Crystal  Space group  System  Theory  Remark  Result  experiment
β-GaS  P63/mmc  -  r2SCAN+rVV10  -  static dielectric constant 8.1  static permittivity = 8.63 (average over crystal directions)
wurtz-kesterite Li2ZnSnSe4  -  -  r2SCAN+rVV10  -  magnetic moment 0.00 μB per atom  -
ζ-Ta4C3  R-3m  (10-17) surface  r2SCAN  -  electron work function 3.85 eV  -
C12H5N18  P-1  -  r2SCAN+rVV10  -  shear modulus 18 GPa; modulus of elasticity 45 GPa  -
Nb-Mo compound Nb7Mo5  Cmmm  -  r2SCAN  -  mean imaginary relative permittivity ε″ due to interband transitions in the 800–2500 nm range 34.4; spectrally averaged (700–1350 nm) volume-normalised absorption of a small nanosphere in water 3.9 μm² per μm³; spectrally averaged (400–700 nm) volume-normalised absorption of a small nanosphere in water 11.0 μm² per μm³  -
erbium antimonide (Er4Sb3)  I-43d  -  r2SCAN+rVV10  4f moments left out; the magnetic order is undecided  magnetic moment 0.11 μB per atom  -
U-Al compound UAl  Cmcm  (130) slab  r2SCAN  -  electron work function 3.70 eV  -
(100) Ta4BTe8 surface  Pbam  -  r2SCAN+rVV10  -  electron work function 5.13 eV  -
CuGe2As3  Cc  -  PBEsol  -  volume 21.8 A^3/atom  -
ordered CdTe0.5Se0.5  R3m  -  r2SCAN+rVV10  -  shear modulus 14 GPa; modulus of elasticity 38 GPa  -
Zr6MnZn5  P4/mmm  (102) surface  r2SCAN  -  electron work function 3.86 eV  -
SrZnB2O5  C2  -  Boltzmann equation in r2SCAN  -  relative coherence contribution to the lattice thermal conductivity at room temperature (r2SCAN) 8.61 %; ratio of maximum to minimum directional lattice thermal conductivity at room temperature from the Boltzmann transport equation with the r2SCAN functional 2.02; minimum over directions of the lattice thermal conductivity κl at room temperature from r2SCAN Boltzmann transport 2.05 W/m-K; average frequency-normalised phonon broadening at room temperature at the r2SCAN level 3.7 %; lattice thermal conductivity (κxx + κyy + κzz)/3 at room temperature (r2SCAN, BTE) 2.95 W/m-K  -
niobium selenide (Nb3Se2)  I4/mmm  -  vdW-DF3-opt2  -  computed bandgap 0.00 eV  -
yttrium cobalt gallium germanide (YCoGa3Ge)  I4mm  -  r2SCAN  -  volume 17.2 A^3/atom  -
nickel gallium sulfide (Ni5GaS)  P4/mmm  -  phonons alone in r2SCAN, at 300 K  -  mean free path of conduction electrons at room temperature with the r2SCAN meta-GGA 5.9 nm  -
GaAlAsP  R3m  temperature: 600, bands: hse06, carriers: holes, doping: 19  AMSET without the carriers' screening of phonons (r2SCAN's bands fitted to HSE06's, with spin-orbit coupling)  -  μp at 600 K from AMSET 83 cm² V⁻¹ s⁻¹; AMSET hole mobility along the second-best axis at 600 K 113 cm² V⁻¹ s⁻¹; ratio of POP to total scattering rate for holes in the pristine crystal at T = 600 K 88 %; hole POP scattering rate at 600 K (undoped crystal) 40.0 per ps; AMSET-calculated mobility at 600 K for a hole concentration of 10¹⁹ cm⁻³ 49 cm² V⁻¹ s⁻¹; p-type conductivity at p = 10¹⁹ cm⁻³ and 600 K (AMSET) 79 S/cm  -